DFT results

[a hybrid's calculation of manganese's light (HSE06 ΔSCF on r2SCAN+U's structure, scaled to measurement)] BaCa2(AsO4)2 [R-3]: photon energy of Mn(II) emission = 2.277 eV
[a hybrid's calculation of manganese's light (HSE06 ΔSCF on r2SCAN+U's structure, scaled to measurement)] ZnAlON [Pna2_1]: photon energy of Mn(II) emission = 1.993 eV
[a hybrid's calculation of manganese's light (HSE06 ΔSCF on r2SCAN+U's structure, scaled to measurement)] Ca3GeSi2O9 [P-1]: photon energy of Mn(II) emission = 1.979 eV